Computed values

Cu2SiTe3 [#9] / r2SCAN and r2SCAN+rVV10 / static permittivity: 15.6
AgCuIn2Sn2S8 [#44] / r2SCAN / static permittivity: 13.7
Sc2GeO5 [#15] / r2SCAN / static permittivity: 17.7
ZrS2 [#186] / r2SCAN and r2SCAN+rVV10 / static permittivity: 29.9 [experimental value: ZrS2 (P-3m1): static permittivity 34.5 (in the basal plane, infrared reflectivity)]
HgAs2 [P-3m1] / r2SCAN and r2SCAN+rVV10 / static permittivity: 12.8
Li3NbO4 [Pmn21] / r2SCAN / static permittivity: 6.5 [experimental value: Li3NbO4 (I-43m): static permittivity 15.8 (polycrystal, microwave dielectric measurement)]
GdFeO3-type LaTiO3 / PBEsol+U / static permittivity: 23.7 [experimental value: static permittivity 20 (in the basal plane, dielectric spectroscopy)]
MgZnS2 [#26] / r2SCAN / static permittivity: 7.4
Sn4O(PO4)2 [#14] / r2SCAN / static permittivity: 10.6
GaTiF6 [#2] / r2SCAN+U and HSE06 / static permittivity: 6.5
Ag3InTiSe4 [#215] / r2SCAN and r2SCAN+rVV10 / static permittivity: 11.0
NiRhF6 [#148] / r2SCAN+U and HSE06 / static permittivity: 5.2
Ba2ErRuO6 [Fm-3m] / r2SCAN and HSE06 / static permittivity: 24.7
beta-Al2Te3 / r2SCAN and r2SCAN+rVV10 / static permittivity: 8.0
Ag3ZnF6 [P21/c] / r2SCAN and HSE06 / static permittivity: 9.3
orthorhombic YMnO3 [#62] / r2SCAN+U and HSE06 / static permittivity: 17.3 [experimental value: YMnO3 (Pnma): static permittivity 20 (film, 150 nm, along b, capacitance at 100 kHz)]